Computed values

DFT (PBEsol) run on monoclinic HfTiNb2Si4 in No. 6, (100)-plane biaxial strain: -0.75% finished: electronic density of states near the Fermi level (within about 0.2 eV) = 0.476 states/eV per atom, E_strain = 2.097 meV/atom, direction-averaged in-plane stress σ_ip (positive for tension) = -2.710 GPa
PBE+D3 run on trigonal Sn3Si in No. 156, (0001)-plane biaxial strain: -3% finished: E_strain = 18.39 meV/atom, direction-averaged in-plane stress σ_ip (positive for tension) = -2.869 GPa
DFT (PBE) run on Ti4Si3Ge in Cmmm finished: volume = 15.2 Å³ per atom
DFT (PBE) run on hexagonal InBiS2 in No. 187 finished: volume = 30.0 Å³ per atom
DFT (PBEsol) run on tetragonal Rb2Sn2O5 in No. 123 finished: bulk elastic modulus = 83 GPa
rev-vdW-DF2 run on moncheite (PtTe2) finished: lowest optical phonon frequency at Γ (imaginary shown as negative) = 107.1 cm-1
GW (G0W0@LDA) run on 1T-SnSe2, (0001)-plane biaxial strain: -1.5% finished: calculated band gap = 0.84 eV [measured: unstrained SnSe2 (P-3m1): band gap = 1.02 eV]
DFT (PBEsol) run on orthorhombic TaMoRuCo in No. 47 finished: volume = 14.0 Å³ per atom
r2SCAN meta-GGA run on monoclinic MgTiO3 in No. 8 finished: harmonic mean of the directional hole effective masses = 1.651 mₑ
DFT (PBE) run on rhombohedral FeCoSi4 in No. 166, (0001)-plane biaxial strain: +2.4% (remark: doubtful) finished: E_strain = 12.09 meV/atom
WC run on orthorhombic MnCoNi2 in No. 47, ε_[100] = -3.6%, uniaxial finished: magnetization M = 0.00 μB per atom
r2SCAN meta-GGA run on B1 PbS finished: volume = 26.4 Å³ per atom [measured: volume = 26.15 Å³/atom (diffraction)]
MACE-MPA-0 (machine-learned potential) run on tetragonal BaTiGe in No. 129 finished: volume = 32.7 Å³ per atom
DFT-LDA run on cubic Cr3GaP in No. 221 finished: electronic density of states near the Fermi level (within about 0.2 eV) = 0.844 states/eV per atom, spin polarization around the Fermi energy = -14.51 %, polycrystalline shear modulus in the Voigt-Reuss-Hill approximation = 49.87 GPa, aggregate Young's modulus Y (VRH) = 131.1 GPa, c11 = 333.8 GPa, c12 = 9.07 GPa
DFT (PBEsol) run on orthorhombic Sc3GaN4 in No. 65 finished: E_f = -1.57 eV atom⁻¹
LAK run on tetragonal Ir2Ag2AlAs in No. 99 finished: E_f = -0.26 eV atom⁻¹
LDA (VWN) run on trigonal TiS2 in No. 164, (0001)-plane biaxial strain: +1.5% finished: calculated band gap = 0.00 eV [measured: unstrained TiS2 (CdI2 type, P-3m1): band gap = 0.3 eV (single crystal)]
PET-OMat-S (machine-learned potential) run on MgCdSe2 in P3m1, P3m1 order with 25% unlike pairs finished: ΔE relative to the P63mc configuration = -0.819 meV/atom
DFT (PBE) run on trigonal WMoSe2Te2 in No. 156, (0001)-plane biaxial strain: +2.25% (remark: doubtful) finished: m_e* = 0.54 mₑ
r2SCAN meta-GGA run on HfZrO4 in Pmmn finished: calculated min. direct gap = 4.784 eV
DFT-LDA run on GeO, two-dimensional (2D) nanosheet (remark: without LO-TO splitting) finished: highest optical phonon frequency at Γ = 686 cm-1
DFT-LDA run on Mo2Se3Te, two-dimensional (2D) nanosheet (remark: doubtful) finished: ionization potential = 5.67 eV
LAK run on rhombohedral Al2InGaO6 in No. 146, pressurized to 6 GPa finished: volume = 9.7 Å³ per atom
DFT-LDA run on trigonal In6N2As3Sb in No. 156, ε_[11-20] = -3%, uniaxial finished: average lateral strain = 1.040 %